Crystal, Symmetry, Case, Theory, Remark, Result, measured
cesium magnesium sulfide (Cs2Mg2S3), "C2/m, No. 12", -, DFT-HSE06, -, computed direct gap E_g^dir 3.51 eV, -
Ce4N3, Pm-3m, -, DFT-r2SCAN, the magnetic order is undecided, max. atomic moment 0.68 Bohr magnetons; magnetisation μ_0M 0.03 T; absolute spin polarisation at the Fermi level 13 %; energy of the lowest non-ferromagnetic order relative to the ferromagnetic state -11.5 meV per magnetic atom, -
calcium niobium oxide (Ca9Nb2O9), "I4/mmm, No. 139", (110) surface, DFT-r2SCAN, -, surface energy σ 0.92 J/m^2, -
Al, "I-43m, No. 217", -, DFT-r2SCAN, -, E_form 0.07 eV atom⁻¹, -
ZrGe7O16, P2, -, DFT-HSE06, -, computed energy band gap 5.56 eV, -
Mn-Ru compound MnRu3, "P63/mmc, No. 194", -, DFT-r2SCAN, -, ρ 11.03 g/cc; energy relative to competing phases 35 meV/atom; atomisation energy per atom 5.56 eV atom⁻¹; DOS at the Fermi level 0.71 per eV per atom, -
K-Pt-Cu compound K2Pt5Cu43, "P3, No. 143", -, DFT-r2SCAN, -, V/N 14.0 Å³/atom, -
Bi3CrGeVO12, P21/m, -, DFT-r2SCAN, -, shear modulus 25 GPa; tensile modulus 61 GPa, -
lutetium gold oxide (LuAuO2), "P63/mmc, No. 194", -, "HSE06 with spin-orbit coupling where it matters, at 300 K", -, "m*_DOS,e (HSE06) 1.04 mₑ", -
GeSbAsTe5, "Pnma, No. 62", -, r2SCAN+rVV10, -, magnetic moment 0.00 μB per atom, -
Hf-Ti-Ir compound HfTi3Ir4, "I4/mmm, No. 139", -, DFT-r2SCAN, -, bulk modulus 237 GPa, -
SrBiO2I, Cmcm, -, DFT-r2SCAN, -, computed direct gap E_g^dir 3.76 eV, -
titanium tungsten telluride (TiWTe4), "Pmn21, No. 31", -, r2SCAN+rVV10, -, E_form -0.35 eV atom⁻¹, -
Li-Yb-Mg compound Li4YbMg4, "I4/mmm, No. 139", -, DFT-r2SCAN, -, E_form -0.01 eV atom⁻¹, -
Hf2HSe, "P4/nmm, No. 129", -, r2SCAN+rVV10, -, bulk modulus 80 GPa, -
cesium iridium oxide (CsIr3O6), "P63/mmc, No. 194", ISPIN = 1, DFT-r2SCAN, -, V/N 17.2 Å³/atom, -
Cu3Al5As2Se6, "I213, No. 199", -, DFT-HSE06, -, computed direct gap E_g^dir 2.38 eV, -
Cr2O3, Pbcn, -, DFT-r2SCAN, -, E_form -2.38 eV atom⁻¹, Cr2O3 (R-3c): formation enthalpy -1139.7 kJ/mol (298 K)
Si2C2H, "P-3m1, No. 164", -, r2SCAN+rVV10, -, E_form -0.22 eV atom⁻¹, -
cesium platinum tin telluride (CsPt5SnTe2), "P4/mmm, No. 123", -, DFT-r2SCAN, -, surface energy of the most stable facet and termination 0.27 J/m^2, -
nickel copper zinc germanide (Ni2Cu2Zn3Ge), "P4/mmm, No. 123", -, DFT-HSE06, -, computed energy band gap 0.00 eV, -
Li2ScHfN3, P21/m, -, DFT-r2SCAN, -, E_form -1.59 eV atom⁻¹, -
rhodium titanium selenide (RhTi4Se8), "P-3m1, No. 164", -, DFT-r2SCAN, -, V/N 20.6 Å³/atom, -
calcium niobium oxide (CaNb2O4), "Pnma, No. 62", -, DFT-r2SCAN, -, bulk modulus 181 GPa, -
Zn3Sn2Ge5P6, "I-43m, No. 217", -, r2SCAN+rVV10, -, shear modulus 48 GPa; tensile modulus 120 GPa, -
K2NiF4-type Ca2SiO4, -, -, "an estimate of Ce³⁺'s light (PBEsol ΔSCF and a learned potential's force constants, scaled to measurement)", -, estimated photon energy of 5d → 4f emission from trivalent cerium 3.00 eV, -
stishovite (SiO2), -, (100) surface, DFT-r2SCAN, -, ionisation energy 8.93 eV, SiO2 (amorphous): ionisation energy 9.4 eV
tin oxide (Sn7O8), "P21/c, No. 14", -, DFT-r2SCAN, -, magnetic moment 0.00 μB per atom, -
zinc manganese oxide (ZnMnO2), "Pna21, No. 33", -, DFT-r2SCAN, -, bulk modulus 135 GPa, -
tantalum boride (Ta2B), "I4/m, No. 87", temperature: 1500, "PET-MAD corrected by r2SCAN, by heating in classical dynamics", -, lowest temperature at which the thermally averaged structure changes symmetry on heating in MD with a DFT-corrected force field 1078 K, -
zirconium platinum antimonide (Zr3Pt3Sb4), "I-43d, No. 220", compare: mixture, LDA against the same mixture, -, E(compound) − E(competing-phase mixture) in DFT-LDA 15 meV/atom, -
tin molybdenum oxide (SnMoO4), "P213, No. 198", (100) surface, DFT-r2SCAN, perhaps lowered by a distortion, surface energy σ 0.24 J/m^2, -